ordered Na0.5Li1.5ZnGeSe4 (P1, triclinic) was studied in PBEsol, where its mean atomic volume equals 24.0 Å^3/atom.
H3BOF4 (P-1, triclinic) (at p = 4.5 GPa) was studied in r2SCAN+D4, where its mean atomic volume equals 7.6 Å^3/atom. In the lab, H3BOF4 (P-1) at ambient pressure shows a volume of 9.84 Å³/atom (diffraction).
ScLiO2 (R-3m, rhombohedral) was studied in PBEsol, where its mean atomic volume equals 12.4 Å^3/atom.
AgPbBi (C2/m, monoclinic) was studied in PBEsol, where its mean atomic volume equals 27.7 Å^3/atom.